Computed values

Crystal; Symmetry; System; Theory; Remark; Result; experiment
TiO2; -; (001) thin film, about 9 Å thick, with Se for the outermost O; HSE; -; calculated smallest direct gap 2.925 eV; -
MnFe2Co; P4mm; (110) surface, 7.9 Å film; r²SCAN; -; net magnetic moment 2.60 μB per atom; -
orthorhombic YSc2N3 (001); Immm, No. 71; 4.9 Å film; HSEsol; -; calculated band gap 0.00 eV; -
monoclinic ZrSn2S3Se3; Cm, No. 8; -; r2SCAN+D3(BJ); -; mean electron effective mass 0.76 electron masses; -
WC-type NbN (11-20); -; 7.4 Å film; GGA-PBE; -; density of states within about 0.2 eV of the Fermi level 0.566 states/eV per atom; -
monoclinic Ga3Al2As4Sb; Cm, No. 8; -; GGA-PBE; -; "lattice constant a 7.144 Å; lattice constant b 4.127 Å; lattice constant c 17.06 Å"; -
orthorhombic W2MoSi6 (001); C222, No. 21; 19.9 Å film; WC; doubtful: it includes the strain energy of another functional's geometry; surface energy 2.17 J/m²; -
In2TeS; Pmn21; (110) surface, 7.8 Å film; TPSS; doubtful: it includes the strain energy of another functional's geometry; surface energy 0.10 J/m²; -
orthorhombic W4Ag (010); Fmmm, No. 69; 4.5 Å film; EAM (force field); -; surface energy 2.12 J/m²; -
orthorhombic MgZnO2 (010); Pmc2_1, No. 26; 16.8 Å film; GGA-PBEsol; -; electron affinity 3.55 eV; -
Au2PbP2; Cmcm; -; GGA-PBEsol; -; "lattice constant a 3.232 Å; lattice constant b 11.38 Å; lattice constant c 11.21 Å"; a = 3.236, b = 11.371, c = 11.218 Å (diffraction, on the paper's own axes)
BiSbBr6; C2; -; PBE+D3(BJ); -; formation energy -0.91 eV per atom; -
rhombohedral Zn5Se2Te3; R3m, No. 160; -; GGA-PBEsol; -; bulk modulus 55 GPa; -
Cu3NbSeS3; R3m; -; GGA-PBE; -; bulk modulus 38 GPa; -
Y6ScInN8; C2/m; -; GGA-PBE; -; "lattice constant a 22.29 Å; lattice constant b 3.426 Å; lattice constant c 5.947 Å"; -
InN; F-43m; (110) surface, 8.9 Å film; GGA-PBE; -; ionization potential 5.19 eV; -